crystal & space group & case & theory & remark & result & measured \\
\hline
Ru$_2$Si & Fm-3m & under 8 GPa & r2SCAN & - & density of states within about 0.2 eV of the Fermi energy 0.990 states/eV per atom; average electron speed at the Fermi level 5.350 10⁵ m/s & - \\
SnSi$_7$ & I-42m & under 4 GPa & PBE0 & - & calculated energy gap 1.5 eV & - \\
CoTeI & Pmmn & uniaxially strained by +0.8% along [100] & r2SCAN+rVV10 & - & maximum first-shell I–neighbour separation r$_{max}$ 2.596 Å; average lateral strain -0.254 % & - \\
zinc-blende beryllium telluride & - & uniaxially strained by -0.75% along [001] & PBEsol on HSE06 bands+SOC & - & μ$_n$ (directional avg., T = 300 K) 416.6 cm² V⁻¹ s⁻¹; electron mobility along the stress direction at 300 K 153.6 cm² V⁻¹ s⁻¹; mean electron mobility transverse to the applied stress at 300 K 548.0 cm² V⁻¹ s⁻¹; 300 K hole mobility μ$_p$, avg. over crystal directions 528.8 cm² V⁻¹ s⁻¹; hole mobility parallel to the applied stress at 300 K 550.4 cm² V⁻¹ s⁻¹; 300 K mobility of holes averaged over directions perpendicular to the stress 517.9 cm² V⁻¹ s⁻¹ & unstrained BeTe (zincblende, F-43m): hole mobility = 20 cm²/(V s) (298 K) \\
ErPtBi & F-43m & +2% biaxial strain in the (001) plane & LDA+U+SOC & doubtful: the cells may be in different spin or electronic states, so their differences needn't come from the stated change & density of states within about 0.2 eV of the Fermi energy 0.862 states/eV per atom; maximum magnitude of the site-projected orbital moment 4.494 μ_B & - \\
Hf$_3$TaC$_4$ & P4/mmm & - & PBEsol & without LO-TO splitting & highest optical phonon frequency at Γ 664 1/cm & - \\
Sn2PbGe3Te6 & P1 & - & LDA & doubtful: it includes the strain energy of another functional's geometry & E$_f$ -0.2 eV per atom & - \\
YbHgSn & P6$_3$mc & biaxial ε$_∥$ = +2%, (0001) plane & r2SCAN-L & - & elastic strain energy 6.677 meV atom⁻¹; average in-plane normal stress (+ tensile, − compressive) 2.281 GPa & - \\
Mg$_2$ZnS$_3$ & Cc & - & r2SCAN+D3(BJ) & - & calculated minimum direct band gap 3.672 eV & - \\
Mg$_2$ZnSeTe$_2$ & I-4m2 & - & HISS & - & calculated minimum direct band gap 2.814 eV; directional harmonic mean hole mass ⟨1/m$_h$*⟩⁻¹ 0.412 m₀ & - \\
CrCo$_3$ & Pm-3m & - & LDA & without LO-TO splitting & highest optical phonon frequency at Γ 276 1/cm & - \\
Fe2AuC & C2/m & - & rev-vdW-DF2 & - & magnetic moment 0.8 Bohr magnetons per atom & - \\
HfTi$_3$O$_8$ & C222 & - & PBEsol & - & mean atomic volume 12 Å^3/atom & - \\
RuLiZn$_2$ & P4/mmm & - & r2SCAN & - & mean atomic volume 13 Å^3/atom & - \\
K4H2ClBr & P2/m & +1.5% biaxial strain in the (001) plane & r2SCAN+D4 & - & calculated energy gap 4.1 eV & - \\
Ag2HgSnS4 & I-42m & -1% uniaxial strain along [001] & HISS & - & calculated minimum direct band gap 1.530 eV; elastic strain energy 0.249 meV atom⁻¹; σ (uniaxial, tension positive) -0.321 GPa & unstrained Ag2HgSnS4 (wurtzite-stannite, Pmn21): band gap = 1.32 eV \\
GaAl2InAs2PSb & Pm & - & M06-SX & - & mean atomic volume 25 Å^3/atom & - \\
BaCu$_2$B$_2$ & I4/mmm & - & r2SCAN & - & density ρ 5.848 g/cm³; average nearest-neighbour interatomic distance 2.317 Å; lattice parameter a 3.782 Å; c lattice constant 11.36 Å; average distance from the Cu site to its 4 nearest neighbors 2.056 Å & - \\
Ga$_7$P$_4$Sb$_3$ & R3m & - & PET-OMat-S (machine-learned potential) & - & lowest optical phonon frequency at Γ (imaginary shown as negative) 29.35 1/cm & - \\
IrPtAl$_2$ & Fm-3m & - & LDA & doubtful: the cell is unstable against strain in DFT & elastic stiffness coefficient c$_{11}$ 154.8 GPa; elastic stiffness coefficient c$_{12}$ 270.7 GPa; elastic stiffness coefficient c$_{44}$ 111.1 GPa & - \\
VIr2Rh & P4/mmm & -2% biaxial strain in the (110) plane & HSE06 & - & calculated energy gap 0.0 eV & - \\
scandium monoselenide & P-6m2 & - & HSE12+SOC & - & mean atomic volume 20 Å^3/atom & ScSe (Fm-3m): volume = 20.09 Å³/atom (diffraction) \\
Ti$_3$MoCuNi & I4/mmm & (110)-plane biaxial strain: +2%, cell clamped out of plane & HSE06 & - & density of states within about 0.4 eV of the Fermi energy 0.792 states/eV per atom; elastic strain energy 11.42 meV atom⁻¹; average in-plane normal stress (+ tensile, − compressive) 5.986 GPa & - \\
HgZn$_3$SeTe$_3$ & Amm2 & - & Stillinger-Weber (force field) & - & bulk modulus 63 GPa & - \\